Computed values

## PrRu4P12 (Im-3)
BLYP results
second-order elastic constant C33: 252 GPa
second-order elastic constant C44: 94.8 GPa
second-order elastic constant C66: 94.8 GPa

## indium vanadate (Cmcm)
SCAN results
second-order elastic constant C33: 155 GPa
second-order elastic constant C44: 48.7 GPa
second-order elastic constant C66: 36.7 GPa

## rock-salt tantalum carbide
revTPSS results
second-order elastic constant C33: 783 GPa
second-order elastic constant C44: 180 GPa
second-order elastic constant C66: 180 GPa
lab value: C44 = 190 GPa (B1, single crystal, neutron data)

## zinc oxide
MS2 results
second-order elastic constant C33: 220 GPa
second-order elastic constant C44: 36.8 GPa
second-order elastic constant C66: 41.6 GPa
lab value: C33 = 211 GPa, C44 = 42.5 GPa (hexagonal, single crystal, 293 K), C66 = 44.6 GPa (wurtzite)

## mercury indium telluride (HgIn2Te4) (I-42m)
hybrid DFT (HSE06) results
second-order elastic constant C33: 34.8 GPa
second-order elastic constant C44: 17.4 GPa
second-order elastic constant C66: 24.7 GPa
lab value: C33 = 44.7 GPa (defect stannite, single crystal, ultrasonic pulse superposition), C44 = 21.4 GPa (defect stannite, single crystal, ultrasonic pulse superposition), C66 = 24.1 GPa (defect stannite, single crystal, 77 K or room temperature, ultrasonic pulse superposition)

## BaCrO4 (Pnma)
r²SCAN0 results
second-order elastic constant C33: 111 GPa
second-order elastic constant C44: 2.8 GPa
second-order elastic constant C66: 19.5 GPa

## rock-salt KCl (Fm-3m)
revTPSS results
second-order elastic constant C33: 36.1 GPa
second-order elastic constant C44: 6.4 GPa
second-order elastic constant C66: 6.4 GPa
lab value: C44 = 6.25 GPa (single crystal, 293 K, ultrasonic)

## α-iron
DFT-PBE results
second-order elastic constant C33: 284 GPa
second-order elastic constant C44: 105 GPa
second-order elastic constant C66: 105 GPa
lab value: C44 = 118 GPa (bcc, single crystal, 298 K)

## chalcopyrite copper gallium sulfide
r²SCANh results
second-order elastic constant C33: 121 GPa
second-order elastic constant C44: 54.7 GPa
second-order elastic constant C66: 54.8 GPa

## rock-salt strontium telluride (Fm-3m)
r²SCAN0 results
second-order elastic constant C33: 84.3 GPa
second-order elastic constant C44: 16.9 GPa
second-order elastic constant C66: 16.9 GPa

## mullite-type PbAlO4B
r²SCAN+D4 results
second-order elastic constant C33: 159 GPa
second-order elastic constant C44: 96.8 GPa
second-order elastic constant C66: 63.1 GPa

## hexagonal close-packed lutetium
r²SCAN0 results
second-order elastic constant C33: 129 GPa
second-order elastic constant C44: 41.4 GPa
second-order elastic constant C66: 37.0 GPa
lab value: C33 = 80.9 GPa (295 K, measured values compiled by Hearmon), C44 = 27.74 GPa (hcp, single crystal, 147.4 K), C66 = 28.5 GPa (hcp, single crystal, 147.4 K)

## hexagonal tungsten carbide
hybrid DFT (HSE06) results
second-order elastic constant C33: 1067 GPa
second-order elastic constant C44: 342 GPa
second-order elastic constant C66: 264 GPa
lab value: C33 = 972 GPa (single crystal, ultrasonic pulse-echo), C44 = 328 GPa (single crystal)

## LiYF4 (I41/a)
hybrid DFT (HSE06) results
second-order elastic constant C33: 165 GPa
second-order elastic constant C44: 40.9 GPa
second-order elastic constant C66: 26.3 GPa
lab value: C33 = 156 GPa (single crystal), C44 = 40.6 GPa (ultrasonic), C66 = 17.7 GPa (ultrasonic)

## rock-salt europium sulfide (Fm-3m)
BLYP results
second-order elastic constant C33: 110 GPa
second-order elastic constant C44: 28.3 GPa
second-order elastic constant C66: 28.3 GPa
lab value: C44 = 27 GPa (ultrasonic velocity)

## Ta4AlC3 (P63/mmc)
rVV10 results
second-order elastic constant C33: 406 GPa
second-order elastic constant C44: 130 GPa
second-order elastic constant C66: 154 GPa

## Be (P63/mmc)
r²SCAN+rVV10 results
second-order elastic constant C33: 402 GPa
second-order elastic constant C44: 174 GPa
second-order elastic constant C66: 152 GPa
lab value: C33 = 336.4 GPa (hcp, single crystal), C44 = 155 GPa (hexagonal, single crystal), C66 = 132.8 GPa (hcp, 300 K)

## trinickel phosphide (I-4)
hybrid DFT (HSE06) results
second-order elastic constant C33: 309 GPa
second-order elastic constant C44: 77.6 GPa
second-order elastic constant C66: 83.0 GPa

## rock-salt sodium bromide
vdW-DF2 results
second-order elastic constant C33: 42.9 GPa
second-order elastic constant C44: 10.4 GPa
second-order elastic constant C66: 10.4 GPa
lab value: C44 = 9.7 GPa (rock-salt, single crystal, 293 K)

## matlockite-type lead fluorobromide
vdW-DF2 results
second-order elastic constant C33: 28.7 GPa
second-order elastic constant C44: 14.6 GPa
second-order elastic constant C66: 22.4 GPa

## thallium selenate (Pnma)
r²SCAN0 results
remark: it relaxed far from the starting structure
second-order elastic constant C33: 25.6 GPa
second-order elastic constant C44: 4.2 GPa
second-order elastic constant C66: 7.7 GPa

## C15 V2Ta (Fd-3m)
OFR2 results
second-order elastic constant C33: 268 GPa
second-order elastic constant C44: 29.4 GPa
second-order elastic constant C66: 29.4 GPa

## YAP (yttrium orthoaluminate)
DFT (LDA) results
second-order elastic constant C33: 390 GPa
second-order elastic constant C44: 145 GPa
second-order elastic constant C66: 170 GPa

## rhombohedral bismuth ferrite (R3c)
BEEF-vdW results
second-order elastic constant C33: 118 GPa
second-order elastic constant C44: 24.5 GPa
second-order elastic constant C66: 43.2 GPa
lab value: C44 = 40 GPa (by acoustic pump-probe spectroscopy, on a single crystal)